Computed values

SevenNet-0+D3(BJ) (machine-learned potential) gives a neutral As-on-I antisite in TeAsI [P21/m] (24-atom cell, from the pure elements) a formation enthalpy of 1.2 eV.
HSE06 hybrid DFT predicts that a (101) film of Hf3Ru2Pd (about 12 Å thick ({310} on the underlying cubic axes)) has a D(E) averaged from about 0.2 eV below to about 0.2 eV above E_F of 0.468 states/eV per atom.
WC gives Sn3Ge3S2Te4 [#8] (remark: doubtful: it includes the strain energy of another functional's geometry) an E_form of -0.2 eV/atom.
r2SCAN meta-GGA predicts that an In-for-Mo substitution in A15 Mo3Si (1 in 24) has an a of 4.907 Å, an average nearest-neighbor distance at the 14-coordinate dopant site of 2.887 Å and a relative variation of the volume per atom of 1.345 %.
HSE06 hybrid DFT gives a Ti-for-Si substitution in fluorite-type CoSi2 [#225] (1 in 16) a substitution energy of 0.0 eV.
PBEsol+DMFT gives a neutral Te vacancy in NiCuTe [F-43m] (24-atom cell) a long-time d-shell moment in the paramagnet (maximum over sites) of 0.093 μB and an instantaneous d-shell moment (maximum over sites) of 0.934 μB.
GAM gives UFeSi [#62] (remark: doubtful: a missing or small moment may come from starting with too little spin, or none) a D(E) averaged from about 0.4 eV below to about 0.4 eV above E_F of 1.689 states/eV per atom.
vdW-DF2 gives the (101) surface of Nb4AlB [P4/mcc] (5.8 Å film) a WF of 4.1 eV.
r2SCAN meta-GGA gives SrIr2SnSb [#129] a D(E) averaged from about 0.2 eV below to about 0.2 eV above E_F of 0.539 states/eV per atom.
PET-OMAD-S+D3(BJ) (machine-learned potential) gives SrZrPdTe3 [#11] a mean atomic volume of 25 Å^3/atom.
HISS gives an Al-for-Si substitution in MoIrSi [#62] (1 in 8) a D(E) averaged from about 0.4 eV below to about 0.4 eV above E_F of 0.251 states/eV per atom.
MS-B86bl predicts that the (10-10) facet of HfN [#194] (13.5 Å film) has a WF of 3.7 eV. When HfN (Fm-3m) is measured, the work function is 3.7 eV.
LAK gives neutral antisite Pb on the Te sublattice in Pb2STe [#166] (32-atom cell, from the pure elements) (remark: doubtful: it includes the strain energy of another functional's geometry) a formation enthalpy of 2.3 eV.
HSE06 hybrid DFT predicts that Ir2Sb2TeS [P21] has a mean bond length at the Te site for 4-fold coordination of 2.635 Å and a mean bond length at the S site for 4-fold coordination of 2.545 Å.
MS0 gives a neutral Cr vacancy in AuInCr4S8 [#216] (28-atom cell) a net spin magnetic moment per cell of 18 μB and a maximum local spin moment of 2.943 μB.
r2SCAN meta-GGA gives Zr substituting for V (site 2 of 3) in Ba5V5O14 [P-3m1] (1 in 5) (remark: doubtful) an a of 5.861 Å, a unit-cell parameter c of 12.08 Å, an average nearest-neighbor distance at the 6-coordinate dopant site of 2.094 Å and a relative variation of the volume per atom of 3.476 %.
optB88-vdW gives a neutral Sc vacancy in ScPd5Te [P4/mmm] (28-atom cell) a D(E) averaged from about 0.4 eV below to about 0.4 eV above E_F of 0.379 states/eV per atom.
HSE06 hybrid DFT predicts that the (1 1 0) facet of Hf2Zr2VN5 [#12] (11.9 Å film) has a computed band gap E_g of 0.0 eV.
MS1 gives neutral antisite Ru on the Mg sublattice in MgRuIrSn [#216] (32-atom cell) (remark: doubtful: the average over energy may be far from the value at the Fermi level itself, and can even change the other way) a D(E) averaged from about 0.4 eV below to about 0.4 eV above E_F of 0.456 states/eV per atom.
HISS predicts that the (0 0 1) facet of Sc5SnBi4 [#87] (8.9 Å film) (remark: doubtful: it includes the strain energy of another functional's geometry) has a surface energy γ of 0.6 J/m².
AM05 gives a neutral N interstitial in Ca3NTe [#221] (40-atom cell) a D(E) averaged from about 0.4 eV below to about 0.4 eV above E_F of 0.373 states/eV per atom.
rVV10 gives a sheet of ZrTeHI [R3m] (2 layers) (remark: doubtful) an ionization potential (IP) of 3.6 eV.
GAM predicts that an O-for-S substitution in RaS2 [#15] (1 in 16) (remark: doubtful: it includes the strain energy of another functional's geometry) has a substitution energy of -0.4 eV.
HSEsol predicts that a neutral Ag vacancy in Ag6TeO8 [#148] (30-atom cell) has a D(E) averaged from about 0.4 eV below to about 0.4 eV above E_F of 0.274 states/eV per atom.
DFT-LDA gives Au3Ag7 [C2/m] a D(E) averaged from about 0.2 eV below to about 0.2 eV above E_F of 0.272 states/eV per atom.
r2SCAN+SOC gives a neutral Se vacancy (site 2 of 5) in a sheet of NbMo4SSe9 (30-atom cell) a D(E) averaged from about 0.4 eV below to about 0.4 eV above E_F of 0.425 states/eV per atom.
HSE12s predicts that the (1 1 0) facet of Bi3InSe6 [#36] (8.9 Å film) has a computed band gap E_g of 1.8 eV. In the lab, Bi1.5In0.5Se3 (alloy, R-3m) shows a band gap of 0.6 eV (film, optical).
DFT (PBEsol) gives the (110) surface of Ni5Ga4Al [P4/mmm] (8.2 Å film) a WF of 4.8 eV.
PET-MAD-S 1.6 (machine-learned potential) gives a neutral Zn vacancy (site 3 of 4) in MgHgZn4S6 [#156] (36-atom cell, from the pure elements) a formation enthalpy of 4.6 eV.
HSE06 hybrid DFT gives the (010) surface of BaSn5Te6 [C2/m] (6.8 Å film) a computed band gap E_g of 0.0 eV.
r2SCAN meta-GGA predicts that a neutral Cu vacancy (next to 10 Cu and 2 Rh) in RhCu5 [#155] (24-atom cell, Cu-rich) has a formation enthalpy of 1.2 eV.
vdW-DF-cx predicts that the (100) surface of Zn2NBr [Pna21] (9.3 Å film) has an ionization potential (IP) of 5.6 eV.